compound  symmetry  case  method  remark  result  experiment
Au4Ag5  I4/mmm  -  SevenNet-0 (machine-learned potential)  -  ΔE_f 0.0 eV per atom  -
monoclinic Fe3Pt  P2/m  -  HSE12s  -  magnetic moment 2.5 μB/atom  Fe0.75Pt0.25 (Pm-3m): saturation moment per atom 2.15 μB
RuCo6  C2/m  -0.5% biaxial strain in the (100) plane  PBEsol  doubtful  magnetic moment 1.3 μB/atom  -
MnFe14Al  Cmmm  -  optPBE-vdW  doubtful: it includes the strain energy of another functional's geometry  ΔE_f 0.0 eV per atom  -
tetragonal ordered IrGa0.2Al0.8  P4/mmm  with the lattice vectors of Co5GaAl4  PBEsol  -  compression modulus 516 GPa  -
trigonal GaAl2P3  P3m1  -  PBEsol  -  polycrystalline shear modulus in the Voigt-Reuss-Hill approximation 48.14 GPa; isotropic Young's modulus in the Voigt–Reuss–Hill (VRH) scheme 121.8 GPa; c11 159.6 GPa; c12 54.48 GPa; c13 44.75 GPa  -
orthorhombic BaPbHf2O6  Pmm2  [001]–[010] shear strain: +2.25%  PBEsol  -  lowest zone-centre optic mode frequency (negative when imaginary) 36.41 cm^-1; orientationally averaged electronic relative permittivity ε_r,∞ 5.329; mean long-wavelength refractive index 2.308  -
monoclinic TaSn2PtS8  P2/m  (001)-plane biaxial strain: -0.5%  r2SCAN+rVV10  -  maximum first-shell Sn–neighbour separation r_max 2.550 angstrom; ε_⊥ (normal to the (001) plane) 0.467 %  -
La2CCl2  P-3m1  -  HSE06+D3(BJ)  -  electron effective mass m* 0.51 mₑ  -
MgTa2O6  P42/mnm  -1.5% uniaxial strain along [110]  HSE06  -  calculated E_g (direct) 4.562 eV; directionally averaged hole effective mass (harmonic mean) 1.817 mₑ; strain energy per atom 3.070 meV atom⁻¹; uniaxial stress (tension positive) -5.819 GPa  MgTa2O6 (P42/mnm): optical gap 4.28 eV (at an unstated temperature, from the absorption edge in transmission, on a single crystal)
Hf2N2Se  P63/mmc  +0.8% biaxial strain in the (0001) plane  MS0  -  calculated band-gap energy 0.9 eV  -
triclinic C12H24N2S2  P-1  at 3 gigapascals  rVV10  -  electron effective mass m* 3.17 mₑ  -